Simulation summary

According to DFT (PBE), the (100) surface plane of BaYAs (space group I4/mmm, No. 139) (6.7 Å thin film) has a work function of 2.1 eV. According to HSE06 hybrid DFT, a sheet of Ba2ZrSnP2Cl2 (remark: doubtful) has a valence band maximum below the vacuum level of 3.8 eV. At the DFT (PBE) level, the (10$\bar{1}$0) surface plane of delta-Ni$_2$Al$_3$ (7.0 Å thin film) shows a density of states within about 0.2 eV of the Fermi energy of 0.394 states/eV per atom. At the rev-vdW-DF2 level, a sheet of 3R-NbS2 (space group R3m) (2 layers) shows a work function of 6.3 eV. At the DFT-LDA level, the (101) surface plane of FeCu$_4$Al$_5$ (space group P4/mmm, No. 123) (5.7 Å thin film) (remark: doubtful: it includes the strain energy of another functional's geometry) shows a surface energy per unit area of 2.0 J/m². At the r2SCAN meta-GGA level, α-quartz silica (space group P3$_2$21, No. 154) shows a volume per atom of 13 Å³ per atom. When SiO2 (P3221) is measured, the volume is 12.56 Å³/atom (diffraction). At the DFT (PBEsol) level, GaAl3P4 (space group Cc) shows a volume per atom of 20 Å³ per atom. At the PBE0@PBE level, tin-site indium ($\mathrm{In_{Sn}}$) in γ-stannous fluoride (space group P4$_1$2$_1$2, No. 92) (x_In = 12.5%) (remark: doubtful) shows a calculated largest gap near E$_F$ of 2.033 eV. According to MACE-MPA-0 (machine-learned potential), PbCdTe$_2$ (space group R$\bar{3}$m, No. 166) has a minimum optical phonon frequency ω$_{min}$ at the Γ point (imaginary modes negative) of 34.61 cm^-1. At the PBE0@PBE level, the (110) surface of rock-salt CaSe (space group Fm-3m) (6.2 Å film) shows a valence band maximum below the vacuum level of 5.0 eV. According to optB88-vdW, the (010) surface plane of Ge$_5$Si (space group Imm2, No. 44) (H-terminated 18.2 Å slab) has a valence band maximum below the vacuum level of 4.5 eV. At the SCAN level, the neutral cadmium vacancy ($\mathrm{V_{Cd}}$) in orthorhombic cadmium diphosphide (P-rich limit, 24-atom supercell) (remark: doubtful: it includes the strain energy of another functional's geometry) shows an energy of formation of 2.5 eV. According to DFT (PBE), the neutral oxygen vacancy ($\mathrm{V_{O}}$) (3-fold site) in Sr$_3$As$_2$O$_8$ (space group R$\bar{3}$m, No. 166) (52-site supercell, all Δμ = 0 relative to the elemental phases) has an energy of formation of 2.7 eV. At the DFT (PBEsol) level, phosphorus-site tin ($\mathrm{Sn_{P}}$) in ordered GaP$_{0.2}$As$_{0.8}$ (space group R3m, No. 160) (substitution level 1/4) shows a lattice constant a of 3.992 Å, a unit cell dimension c of 49.00 Å, an average nearest-neighbor distance at the 4-coordinate dopant site of 2.568 Å and a relative variation of the volume per atom of 1.816 %. At the DFT (PBE) level, YSc$_4$AlN$_6$ (space group Cm, No. 8) (remark: doubtful: the gap is so narrow that the bands may be inverted) shows a direction-averaged hole mass m$_h$ (harmonic mean) of 0.456 m_0. According to DFT (PBE), hafnium-site niobium ($\mathrm{Nb_{Hf}}$) (15-fold site) in Hf$_5$Ga$_3$ (space group P6$_3$/mcm, No. 193) (x_Nb = 5%) has a lattice constant a of 8.014 Å, a unit cell dimension c of 5.686 Å, an average nearest-neighbor distance at the 15-coordinate dopant site of 3.225 Å and a relative variation of the volume per atom of -0.741 %.